monoclinic Li2KCs3P2 (Pm)
functional: PBEsol
remark: without LO-TO splitting
highest phonon wavenumber at q = 0 (without LO–TO splitting): 506 1/cm

trigonal IrRuSrSe6 (P312)
functional: PET-OMat-S (machine-learned potential)
remark: without LO-TO splitting
highest phonon wavenumber at q = 0 (without LO–TO splitting): 207 1/cm

NiAs-type magnesium selenide
functional: r2SCAN
remark: without LO-TO splitting
highest phonon wavenumber at q = 0 (without LO–TO splitting): 375 1/cm

trigonal MnTe2 (manganese ditelluride) (P-3m1), keeping the VTe2 lattice
functional: rVV10
remark: without LO-TO splitting
highest phonon wavenumber at q = 0 (without LO–TO splitting): 233 1/cm
experiment: unstrained MnTe2 (Pa-3): highest zone-centre phonon 183 cm⁻¹ (single crystal, polarised Raman scattering)

monoclinic SiGe (P2_1), uniaxial strain ε = -2% along [100]
functional: r2SCAN
remark: without LO-TO splitting
highest phonon wavenumber at q = 0 (without LO–TO splitting): 480 1/cm
experiment: Si0.5Ge0.5 (diamond-type random alloy, Fd-3m): highest zone-centre phonon 490 cm⁻¹ (film, 300 K, Raman scattering)

wurtzite boron monophosphide (P6_3mc), uniaxial strain ε = -1.6% along [11-20]
functional: PET-OMat-S (machine-learned potential)
remark: without LO-TO splitting
highest phonon wavenumber at q = 0 (without LO–TO splitting): 815 1/cm
experiment: unstrained BP (zinc blende, F-43m): highest zone-centre phonon 794 cm⁻¹ (300 K, Raman scattering)

monoclinic Al4NP2As (Cm)
functional: PBEsol
remark: without LO-TO splitting
highest phonon wavenumber at q = 0 (without LO–TO splitting): 630 1/cm

tetragonal Zn3BeO4 (I-42m), 2.5 GPa
functional: SevenNet-0 (machine-learned potential)
remark: without LO-TO splitting
highest phonon wavenumber at q = 0 (without LO–TO splitting): 656 1/cm